Simulation summary

TlK$_{2}$RbBr$_{4}$ in P2/m, no. 10, +2.4% biaxial strain in the (001) plane by RS-DDH+SOC => calculated band gap 5.71 eV
AlLaLi$_{2}$O$_{4}$ in I-42m, no. 121, +0.8% biaxial strain in the (110) plane by DFT-HSE06 => calculated band gap 6.56 eV
BeCd3S4 in P-43m, +0.5% biaxial strain in the (001) plane by DFT-PBEsol => calculated band gap 1.66 eV
low-pressure magnesium boron nitride, -1% biaxial strain in the (0001) plane by revM06 => calculated band gap 4.43 eV
strontium orthoplumbate in Pbam, no. 55 by DFT-HSE06 => calculated band gap 2.76 eV; vs experimental value: band gap = 1.75 eV (orthorhombic Pbam, powder, 300 K, UV-Vis diffuse reflectance)
CoIrTiGe in I-4m2, no. 119, -1% uniaxial strain along [001] by DFT-HSE06 => calculated band gap 0.00 eV
Sr2HgO3 in R-3m, on the lattice of Ba2HgO3 by DFT-r2SCAN => calculated band gap 2.21 eV
Cu$_{4}$RbS$_{3}$ in P4/mmm, no. 123, on the lattice of KCu4S3 by HISS => calculated band gap 0.00 eV
Pt$_{5}$Mn in Cmmm, no. 65 by AM05 => calculated band gap 0.00 eV
ZnMgSe$_{2}$ in P3m1, no. 156, -3% uniaxial strain along [0001], other dimensions held by DFT-HSE06 => calculated band gap 2.78 eV
Ca$_{3}$BPO$_{3}$ in P6$_{3}$/mmc, no. 194 by RS-DDH => calculated band gap 3.81 eV
La2Cu2In in Immm by DFT-HSE06 => calculated band gap 0.00 eV
Sn3WS6Se2 in P3m1 by optB86b-vdW => calculated band gap 0.00 eV
SrAgSb in P63/mmc by PBE0 (remark: doubtful) => calculated band gap 1.16 eV
Zn2NI in P63/mmc, at 0.5 GPa by DFT-r2SCAN => calculated band gap 0.00 eV
niobium monoxide in Pm-3m, no. 221, +1% uniaxial strain along [111], other dimensions held by WC => calculated band gap 0.00 eV; vs experimental value: unstrained NbO (Pm-3m): band gap = 0 eV (a metal, no gap)
Ta2Ru3 in I4/mmm by DFT-PBEsol => calculated band gap 0.00 eV
AlInCl$_{6}$ in C2, no. 5, +0.5% biaxial strain in the (001) plane by BEEF-vdW => calculated band gap 3.54 eV
calcium hexafluoroplumbate in Fm-3m, no. 225, at 4 GPa by r2SCANh => calculated band gap 5.97 eV
InMn$_{2}$AgTe$_{4}$ in I-42m, no. 121 by DFT-HSE06 => calculated band gap 2.07 eV
InZnTiHf in P4mm, no. 99, +1.2% biaxial strain in the (001) plane by DFT-HSE06 => calculated band gap 0.00 eV
La$_{2}$MgY in Fm-3m, no. 225, on the lattice of CaMgLa2 by DFT-HSE06 => calculated band gap 0.00 eV
Ru$_{2}$MgGe$_{2}$ in I4/mmm, no. 139 by HISS => calculated band gap 0.00 eV
PdCo$_{4}$Ni in P2/m, no. 10 by DFT-HSE06 => calculated band gap 0.00 eV